DFT results

DFT-PBEsol run on TiSi (space group Cmmm, orthorhombic) (remark: without LO-TO splitting) finished: highest Γ-point phonon frequency = 365 1/cm
PET-MAD-S 1.6 (machine-learned potential) run on cubic PdS₂ (remark: without LO-TO splitting) finished: highest Γ-point phonon frequency = 470 1/cm; vs measured: PdS2 (Pbca): highest zone-centre phonon 482 cm⁻¹ (film, 10 nm, polarized Raman)
DFT-PBE run on Tl₂ClI, sheet, +3% biaxial strain in its plane (remark: without LO-TO splitting) finished: highest Γ-point phonon frequency = 148 1/cm
DFT-PBEsol run on half-Heusler NiLuSb (space group F4̄3m, cubic) (remark: without LO-TO splitting) finished: highest Γ-point phonon frequency = 196 1/cm
SevenNet-l3i5 (machine-learned potential) run on In₃CuAu₂ (space group P3̄m1, trigonal) (remark: without LO-TO splitting) finished: highest Γ-point phonon frequency = 190 1/cm
GFN1-xTB (tight binding) run on TiO₂ (space group Pnma, orthorhombic) (remark: doubtful: it relaxed to a cell whose proportions differ from the given one's by over 8%; without LO-TO splitting) finished: highest Γ-point phonon frequency = 818 1/cm; vs measured: TiO2 (rutile, P42/mnm): highest zone-centre phonon 826 cm⁻¹ (Raman)
DFT-PBEsol run on InCaRbP₂ (space group P4̄m2, tetragonal), -1.2% biaxial strain in the (001) plane (remark: without LO-TO splitting) finished: highest Γ-point phonon frequency = 325 1/cm
PET-OMAD-S+D3(BJ) (machine-learned potential) run on B₂NP (space group Cmm2, orthorhombic), at 1.5 GPa (remark: without LO-TO splitting) finished: highest Γ-point phonon frequency = 1226 1/cm